With PBEsol, we obtain for Pb4PBiO (space group #107) (remark: without LO-TO splitting) a highest zone-center phonon frequency of 301 cm-1.

Calculations on ScAlTa2O8 (space group Imm2) with PBEsol (remark: without LO-TO splitting) yield a highest zone-center phonon frequency of 853 cm-1.

With r2SCAN, we obtain for Hg2MgSeTe2 (space group #8) (remark: without LO-TO splitting) a highest zone-center phonon frequency of 280 cm-1.

Calculations on ordered Hg0.75Zn0.25Te (space group #38) (at a pressure of 4 GPa) with MACE-MPA-0+D3(BJ) (machine-learned potential) (remark: without LO-TO splitting) yield a highest zone-center phonon frequency of 188 cm-1.

Calculations on In4AlPAs4 (space group #44) (+3% strain along the [100] axis, no transverse cell relaxation) with r2SCAN (remark: without LO-TO splitting) yield a highest zone-center phonon frequency of 341 cm-1.

Calculations on MgCdZn4S6 (magnesium cadmium zinc sulfide) (space group #156) with PET-OMAD-S (machine-learned potential) (remark: without LO-TO splitting) yield a highest zone-center phonon frequency of 402 cm-1.

With r2SCAN, we obtain for Na2InGaTe4 (sodium indium gallium telluride) (space group #82) (at a pressure of 8 GPa) (remark: without LO-TO splitting) a highest zone-center phonon frequency of 253 cm-1.

With r2SCAN, we obtain for intermetallic TaRuFe4 (space group #216) (remark: without LO-TO splitting) a highest zone-center phonon frequency of 443 cm-1.

With HSE06, we obtain for intermetallic MgScCu (space group #107) (remark: without LO-TO splitting) a highest zone-center phonon frequency of 244 cm-1.

With HSE06, we obtain for chalcopyrite zinc germanium phosphide (space group #122) ((110) in-plane biaxial strain of +0.5%) (remark: without LO-TO splitting) a highest zone-center phonon frequency of 398 cm-1. As measured, unstrained ZnGeP2 (I-42d) has a highest zone-centre phonon of 399 cm⁻¹ (optical phonon spectroscopy).

With HSE12s, we obtain for ScHfN (space group P-6m2) (remark: without LO-TO splitting) a highest zone-center phonon frequency of 561 cm-1.

With rVV10, we obtain for WOF3 (space group #63) (ε_biax = +2.4% in the (100) plane, all other strains zero) (remark: without LO-TO splitting) a highest zone-center phonon frequency of 734 cm-1.